Calculated properties

Compound  Symmetry  Case  Method  Remark  Result  experiment
GeMo$_3$Tc$_4$  No. 229  -  GGA-PBEsol  -  density ρ 10.79 g/cc; E$_{hull}$ (compound itself excluded from the hull) 112 meV/atom; DOS at the Fermi level 0.79 per eV per atom  -
Rb2Cu3Se3  Cmcm  -  r²SCAN+rVV10  -  enthalpy of formation -0.61 eV/atom  -
As$_3$GaInPtSr$_2$  No. 156  (01$\bar{1}$3) surface  r²SCAN  -  surface formation energy 0.73 J m⁻²  -
ordered Hf$_{0.5}$Ti$_{0.5}$O$_2$  No. 88  -  r²SCAN  -  enthalpy of formation -3.57 eV/atom  HfTiO4 (orthorhombic alpha-PbO2 type, disordered, Pbcn): formation enthalpy = -2034 kJ/mol (powder, 298 K, oxide-melt solution calorimetry with tabulated oxide enthalpies)
Mg$_3$NiO$_4$  No. 221  temperature: 300  r²SCAN+U  -  relative weight of four-phonon processes in the scattering of heat-conducting phonons at 300 K (r2SCAN+U Boltzmann transport) 6.1 %; phonon mean free path at 50% cumulative lattice thermal conductivity at 300 K (BTE, r2SCAN+U) 202.7 nm  -
NTe$_3$Y$_3$  No. 14  -  r²SCAN+rVV10  -  volume 28.1 Å3/atom  -
magnesium hexafluorosilicate  No. 148  -  r²SCAN  -  density ρ 3.08 g/cc; E$_{hull}$ (compound itself excluded from the hull) -60 meV/atom; crystal binding energy relative to isolated atoms 5.07 eV/atom  -
SbTa  No. 187  -  r²SCAN  -  density ρ 11.96 g/cc; crystal binding energy relative to isolated atoms 5.23 eV/atom; DOS at the Fermi level 0.151 per eV per atom  -
spinel MnO$_4$Rh$_2$  -  -  r²SCAN  -  net spin moment 0.00 Bohr magnetons per atom  -
Hf3N4  Cmcm  -  HSE  -  computed direct band gap 1.06 eV; density ρ 11.83 g/cc; E$_{hull}$ (compound itself excluded from the hull) 27 meV/atom  Hf3N4 (cubic (c-Hf3N4), I-43d): density = 13.06 g/cm³; Hf3N4 (cubic Th3P4 type, I-43d): band gap = 1.8 eV (nearly direct; spectroscopy combined with theory, soft X-ray spectroscopy)
Be7SiN6  P-4m2  -  DD-RSH-CAM  -  computed band-gap energy 5.45 eV  -
TiTa3Te3I5  R3m  -  r²SCAN+rVV10  -  density ρ 7.66 g/cc; crystal binding energy relative to isolated atoms 4.28 eV/atom  -
TaWB2  Pmc21  -  r²SCAN  -  enthalpy of formation -0.63 eV/atom  -
Cu2In2SnS5  P1  -  r²SCAN+rVV10  -  net spin moment 0.00 Bohr magnetons per atom  -
AsCdP  No. 24  -  r²SCAN  -  density ρ 5.08 g/cc; E$_{hull}$ (compound itself excluded from the hull) 30 meV/atom; crystal binding energy relative to isolated atoms 2.59 eV/atom  -
Ca2TlIn  Fm-3m  -  r²SCAN  -  G 22 GPa; Young's modulus 55 GPa  -
BaHf$_6$N$_9$Sr$_2$  No. 162  wavelength: 633, thickness: 10  PBEsol, from the optical spectrum  -  intraband plasma frequency 4.86 eV  -
ordered CuGa$_{0.6}$Al$_{0.4}$Se$_{1.8}$S$_{0.2}$  No. 5  -  r²SCAN  -  pressure dependence of the mean index of refraction d⟨n⟩/dP -11.22 10⁻³ per GPa; maximum stress-optic constant C 33.64 per TPa; highest AO figure of merit for longitudinal acoustic waves 39.46 10⁻¹⁵ s³/kg; largest Brillouin scattering figure of merit n⁷p²/ρv 221.6 10⁻⁹ m² s/kg  -
IrO$_4$Ta  No. 113  -  r²SCAN  -  volume 11.3 Å3/atom  -
Al$_2$As$_4$HgSn  No. 121  temperature: 300, grain: 50  HSE  -  lattice thermal conductivity along the c axis at 300 K (BTE, HSE06) 5.16 W/(m·K); fraction of bulk lattice thermal conductivity retained at a grain size of 50 nm at 300 K (HSE06) 40 %  -
Sr4PbO5  C2/m  -  r²SCAN  -  volume 17.3 Å3/atom  -
HfN$_4$Sr$_4$  No. 2  -  r²SCAN  -  volume 19.5 Å3/atom  -
ScNb3O6  P6322  -  HSE  without LO-TO splitting  ω$_{max}$(Γ) 731 cm^-1  -
silver niobate  No. 161  -  LAK  -  volume 12.8 Å3/atom  AgNbO3 (Pbcm): volume = 12.15 Å³/atom (292 K, diffraction)
aluminum oxyhydroxide  No. 11  -  r²SCAN  -  density ρ 3.18 g/cc; crystal binding energy relative to isolated atoms 5.37 eV/atom  AlO(OH) (diaspore, Pnma): density = 3.4 g/cm³ (specific gravity)
Cl$_2$Li$_2$Se$_2$Sn  No. 166  -  r²SCAN with the gap of HSE06, with independent particles  -  film extinction coefficient at 193 nm 1.31; n (film, λ = 193 nm) 2.01  -
RhAsSe  P213  temperature: 600, bands: hse06, carriers: electrons, doping: 19  perturbation theory (r²SCAN)  -  high-frequency dielectric constant used as input to AMSET 18.7  -
Ba$_3$PtS$_2$  No. 139  (0 0 1) surface  r²SCAN  -  surface formation energy 0.36 J m⁻²  -
CuMoO2  R-3m  -  r²SCAN  -  G 80 GPa; Young's modulus 213 GPa  -
Nb$_2$Ti$_2$V$_3$Zn$_5$  No. 187  -  r²SCAN  the magnetic order is undecided  net spin moment 0.14 Bohr magnetons per atom  -
BiTe2  P-3m1  -  rev-vdW-DF2  -  volume 33.7 Å3/atom  -
C$_4$NNb$_4$Ta  No. 12  -  r²SCAN  -  volume 11.2 Å3/atom  -